InSiTe (#166), CB electrons / r2SCAN+SOC (remark: The undoped crystal's own electrons and holes change the coefficient by 10 μV/K or more up to 10¹⁸ per cm³ at 600 K and up to 10¹⁹ at 900 K, and the second set's often at heavier doping and lower temperature too. Those values hang on the gap, and on giving electrons and holes the same relaxation time. r2SCAN usually makes a gap too narrow. HSE06 gives these bands a gap of 0.78 eV) / highest power factor over relaxation time (300 K): 18 ×10¹⁰ W/(m K² s) / highest power factor over relaxation time (600 K): 46 ×10¹⁰ W/(m K² s) / highest power factor over relaxation time (900 K): 76 ×10¹⁰ W/(m K² s)
MnPtF6 (#148) / r2SCAN+U / rms displacement along one axis at 0 K (Mn): 0.045 Å / rms displacement along one axis at 0 K (Pt): 0.031 Å / rms displacement along one axis at 0 K (F): 0.065 Å
β-AgVO3 (Cm) / r2SCAN meta-GGA / volume: 12.5 Å³/atom; vs experiment: AgVO3 (C2/c): volume = 14.08 Å³/atom (diffraction)
La3CuSnS7 (#173) / r2SCAN meta-GGA (remark: signs depend on the cell's orientation) / piezoelectric strain coefficient (d14): 0.7 pC/N / piezoelectric strain coefficient (d15): 4.0 pC/N / piezoelectric strain coefficient (d31): 24.4 pC/N / piezoelectric strain coefficient (d33): -64.3 pC/N
double perovskite Ba2CaIrO6 / r2SCAN meta-GGA / net moment: 0.00 μB/atom
Li2In2SiS6 (#9) / r2SCAN meta-GGA / largest longitudinal e: 0.24 C/m² / largest longitudinal d: 6.0 pC/N / largest shear d: 11.3 pC/N / size of hydrostatic d: 1.0 pC/N / largest longitudinal g: 75.7 mV m/N / largest thickness coupling k2: 1.1 %
Bi4Ti3O12 (Pc) / r2SCAN meta-GGA (remark: signs depend on the cell's orientation) / ions' part of the Pockels coefficient (r33): -13.2 pm/V / ions' part of the Pockels coefficient (r23): -8.34 pm/V / ions' part of the Pockels coefficient (r13): -4.45 pm/V / ions' part of the Pockels coefficient (r42): -3.55 pm/V / ions' part of the Pockels coefficient (r51): 3.36 pm/V / ions' part of the Pockels coefficient (r62): 2.03 pm/V
cesium magnesium ferrocyanide (#225) / r2SCAN meta-GGA / highest polar longitudinal frequency: 2149 cm-1
CdInSbSe (#160), holes / r2SCAN+SOC (remark: The undoped crystal's own electrons and holes change the coefficient by 10 μV/K or more up to 10¹⁸ per cm³ at 300 K, up to 10¹⁹ at 600 K and up to 10²⁰ at 900 K, and the second set's often at heavier doping and lower temperature too. Those values, of which some even have their sign reversed, hang on the gap, and on giving electrons and holes the same relaxation time. r2SCAN usually makes a gap too narrow. HSE06 gives these bands a gap of 0.18 eV) / Seebeck coefficient at 300 K (doping 1e+18 per cm³): 92 μV/K / Seebeck coefficient at 300 K (doping 1e+19 per cm³): 141 μV/K / Seebeck coefficient at 300 K (doping 1e+20 per cm³): 58 μV/K
ZnSiAsP (#9), holes / r2SCAN+SOC / Seebeck coefficient at 900 K (doping 1e+18 per cm³): 658 μV/K / Seebeck coefficient at 900 K (doping 1e+19 per cm³): 462 μV/K / Seebeck coefficient at 900 K (doping 1e+20 per cm³): 278 μV/K / Seebeck coefficient at 900 K (doping 1e+21 per cm³): 131 μV/K
cuprite (dicopper oxide), holes / HSE06+SOC / Seebeck coefficient at 600 K (doping 1e+18 per cm³): 681 μV/K / Seebeck coefficient at 600 K (doping 1e+19 per cm³): 485 μV/K / Seebeck coefficient at 600 K (doping 1e+20 per cm³): 305 μV/K / Seebeck coefficient at 600 K (doping 1e+21 per cm³): 178 μV/K
Lu6IrO12 (#148) / r2SCAN meta-GGA / specific heat at 300 K: 0.265 J/(g K)
silver(I) phosphate (#15), CB electrons / r2SCAN+SOC (remark: The undoped crystal's own electrons and holes change the coefficient by 10 μV/K or more up to 10¹⁸ per cm³ at 900 K, and the second set's often at heavier doping and lower temperature too. Those values hang on the gap, and on giving electrons and holes the same relaxation time. r2SCAN usually makes a gap too narrow. HSE06 gives these bands a gap of 1.76 eV) / Seebeck coefficient at 600 K (doping 1e+18 per cm³): -517 μV/K / Seebeck coefficient at 600 K (doping 1e+19 per cm³): -324 μV/K / Seebeck coefficient at 600 K (doping 1e+20 per cm³): -143 μV/K
PdSe6Br2 (P-1) / r2SCAN+rVV10 / nearest neighbours (Se–Se): 2.34 Å / nearest neighbours (Pd–Se): 2.42 Å / nearest neighbours (Pd–Br): 2.46 Å
LaCuGe2 (#63) / r2SCAN meta-GGA / root mean square Fermi speed: 0.60 ×10⁶ m/s / coupling weighted logarithmic mean phonon energy: 12 meV / coupling weighted root mean square phonon energy: 14 meV / lambda times mean square phonon energy: 84 meV² / phonon energy below which half of lambda lies: 12 meV / highest phonon energy: 30 meV
dilithium metasilicate (#36), CB electrons / r2SCAN+SOC / highest power factor over relaxation time (300 K): 3.1 ×10¹⁰ W/(m K² s) / highest power factor over relaxation time (600 K): 8.6 ×10¹⁰ W/(m K² s) / highest power factor over relaxation time (900 K): 16 ×10¹⁰ W/(m K² s)